{"compound": "ZnSnSe₂", "space_group": "P3m1", "system": "P = 6 GPa", "method": "vdW-DF2", "mean atomic volume [Å3/atom]": 27}
{"compound": "Zr₃GeO₈", "space_group": "I-42m", "system": "uniaxial strain ε = -1.6% along [001]", "experiment": "unstrained Zr3GeO8 (I-42m): volume 10.91 Å³/atom (diffraction)", "method": "hybrid DFT (HSE06)", "mean atomic volume [Å3/atom]": 11}